First-principles data

## AlGa2N3 (aluminum gallium nitride) (No. 156)
r²SCAN results
C33: 433.9 GPa
C44: 100.8 GPa
ν_H: 0.255
hardness (Vickers, empirical estimate): 17.88 GPa
v_L (polycrystal): 8.315 km/s
transverse sound velocity v_t of the polycrystalline aggregate: 4.771 km/s

## SrAs2O6 (No. 162)
vdW-DF results
C33: 129.2 GPa
C44: 42.21 GPa
ν_H: 0.275
v_L (polycrystal): 6.143 km/s
transverse sound velocity v_t of the polycrystalline aggregate: 3.424 km/s
θ_D^el: 474.8 K

## CdCl2 (cadmium chloride) (No. 166)
rev-vdW-DF2 results
C33: 22.83 GPa
C44: 6.75 GPa
ν_H: 0.292

## MgGeN2 (No. 160)
DFT-LDA results
C33: 322.4 GPa
C44: 59.53 GPa

## InAlO3 (indium aluminum oxide) (No. 155)
revPBE+D3(BJ) results
C33: 285.8 GPa
C44: 79.72 GPa
ν_H: 0.301
v_L (polycrystal): 7.244 km/s
transverse sound velocity v_t of the polycrystalline aggregate: 3.864 km/s
θ_D^el: 582.8 K

## 2H-WTe2
rev-vdW-DF2 results
C33: 46.75 GPa
C44: 21.10 GPa
ν_H: 0.177

## CSi5 (No. 156)
DFT-LDA results
C33: 278.8 GPa
C44: 61.06 GPa
ν_H: 0.254
hardness (Vickers, empirical estimate): 9.678 GPa
v_L (polycrystal): 8.617 km/s
transverse sound velocity v_t of the polycrystalline aggregate: 4.951 km/s

## CdZn2Te3 (cadmium zinc telluride) (No. 186)
r²SCAN results
C33: 92.24 GPa
C44: 16.26 GPa

## ordered PbS0.5Se0.5 (No. 166)
GGA-PBE results
C33: 75.20 GPa
C44: 42.36 GPa
ν_H: 0.257
v_L (polycrystal): 3.423 km/s
transverse sound velocity v_t of the polycrystalline aggregate: 1.958 km/s
θ_D^el: 211.6 K

## HgZnS2 (R3m), on the lattice of CdZnS2
GGA-PBEsol results
C33: 124.6 GPa
C44: 20.07 GPa
ν_H: 0.360
v_L (polycrystal): 4.003 km/s
transverse sound velocity v_t of the polycrystalline aggregate: 1.871 km/s
θ_D^el: 224.1 K

## Ga2AlP3 (gallium aluminum phosphide) (No. 156), lattice fixed to that of Ga2AlAs3
GGA-PBE results
C33: 109.0 GPa
C44: 38.99 GPa
ν_H: 0.119
v_L (polycrystal): 5.717 km/s
transverse sound velocity v_t of the polycrystalline aggregate: 3.758 km/s
θ_D^el: 426.6 K

## BAs (P-6m2)
GFN1-xTB (tight binding) results
C33: 23.79 GPa
C44: 1.84 GPa
ν_H: 0.287
experimental value: BAs (cubic, F-43m): Poisson's ratio = 0.22

## ordered In0.5Al0.5N (No. 156)
GGA-PBE results
C33: 297.0 GPa
C44: 59.79 GPa
ν_H: 0.293
hardness (Vickers, empirical estimate): 10.87 GPa
v_L (polycrystal): 6.806 km/s
transverse sound velocity v_t of the polycrystalline aggregate: 3.680 km/s

## MgSnS2 (magnesium tin sulfide) (No. 123), lattice fixed to that of MgSnSe2
GGA-PBE results
C33: 69.99 GPa
C44: 26.15 GPa
ν_H: 0.194
v_L (polycrystal): 4.469 km/s
transverse sound velocity v_t of the polycrystalline aggregate: 2.754 km/s
θ_D^el: 310.4 K

## ordered Sr0.5Ca0.5TaO3 (No. 123)
GGA-PBE results
C33: 380.6 GPa
C44: 36.47 GPa
ν_H: 0.337
v_L (polycrystal): 6.116 km/s
transverse sound velocity v_t of the polycrystalline aggregate: 3.032 km/s
θ_D^el: 428.7 K

## ilmenite KSbO3
DFT-LDA results
C33: 101.1 GPa
C44: 27.37 GPa
ν_H: 0.300
v_L (polycrystal): 5.290 km/s
transverse sound velocity v_t of the polycrystalline aggregate: 2.826 km/s
θ_D^el: 380.5 K

## ZrMo3N4 (P-3m1)
GGA-PBEsol results
C33: 760.3 GPa
C44: 261.9 GPa
ν_H: 0.234
v_L (polycrystal): 8.482 km/s
transverse sound velocity v_t of the polycrystalline aggregate: 4.997 km/s
θ_D^el: 758.2 K

## Hf3TaC4 (hafnium tantalum carbide) (No. 123)
GGA-PBEsol results
C33: 605.7 GPa
C44: 191.1 GPa

## TiCs2BrI5 (No. 107)
DFT-LDA results
C33: 23.53 GPa
C44: 11.58 GPa

## wurtzite LiF (No. 186)
GGA-PBEsol results
C33: 66.67 GPa
C44: 24.56 GPa
ν_H: 0.334
v_L (polycrystal): 6.150 km/s
transverse sound velocity v_t of the polycrystalline aggregate: 3.071 km/s
θ_D^el: 476.9 K
experimental value: LiF (Fm-3m): Poisson's ratio = 0.216 (isotropic average of measured elastic constants), longitudinal speed of sound = 7.2 km/s (298 K), transverse speed of sound = 4.29 km/s (298 K), Debye temperature = 701 K (300 K, from elastic constants, elastic origin inferred)

## GaN (P-6m2)
rVV10 results
C33: 31.73 GPa
C44: 13.37 GPa
ν_H: 0.285
experimental value: GaN (P63mc): Poisson's ratio = 0.255 (isotropic average of measured elastic constants)

## GeSi2C3 (No. 156), lattice fixed to that of PbSi2C3
GGA-PBE results
C33: 258.3 GPa
C44: 118.4 GPa

## delafossite AgInO2 (R-3m)
r2SCAN+rVV10 results
C33: 333.0 GPa
C44: 7.47 GPa
ν_H: 0.396

## wurtzite ZnTe (P63mc)
GGA-PBEsol results
C33: 101.1 GPa
C44: 19.30 GPa
ν_H: 0.302
v_L (polycrystal): 3.808 km/s
transverse sound velocity v_t of the polycrystalline aggregate: 2.026 km/s
θ_D^el: 222.2 K
experimental value: ZnTe (F-43m): Poisson's ratio = 0.3, longitudinal speed of sound = 3.8 km/s (298 K), Debye temperature = 230 K (calorimetric, low-temperature heat capacity)

## Rb3Cl2Br (P-6m2)
GGA-PBE results
C33: 29.62 GPa
C44: 6.79 GPa

## KLiS (potassium lithium sulfide) (No. 194)
GGA-PBE results
C33: 38.99 GPa
C44: 17.47 GPa
ν_H: 0.209
v_L (polycrystal): 5.350 km/s
transverse sound velocity v_t of the polycrystalline aggregate: 3.245 km/s
θ_D^el: 374.1 K

## La2Se3 (lanthanum selenide) (No. 166)
PBE+D3(BJ) results
C33: 32.75 GPa
C44: 5.67 GPa
ν_H: 0.332

## InAl2Sb3 (indium aluminum antimonide) (No. 119)
GGA-PBEsol results
C33: 72.61 GPa
C44: 33.02 GPa
ν_H: 0.280
hardness (Vickers, empirical estimate): 3.901 GPa
v_L (polycrystal): 4.209 km/s
transverse sound velocity v_t of the polycrystalline aggregate: 2.328 km/s

## InGa3Te2Se2 (P3m1)
vdW-DF-cx results
C33: 30.62 GPa
C44: 7.21 GPa

## CuSnPF (No. 123)
WC results
C33: 329.9 GPa
C44: 19.88 GPa
ν_H: 0.290
v_L (polycrystal): 4.786 km/s
transverse sound velocity v_t of the polycrystalline aggregate: 2.602 km/s
θ_D^el: 336.8 K

## 2H-AlN
GGA-PBE results
C33: 355.8 GPa
C44: 112.2 GPa
experimental value: C33 = 395 GPa (wurtzite), C44 = 125 GPa (wurtzite, 298 K)

## ordered InSe0.5S0.5 (No. 160)
PBE+D3 results
C33: 33.92 GPa
C44: 10.62 GPa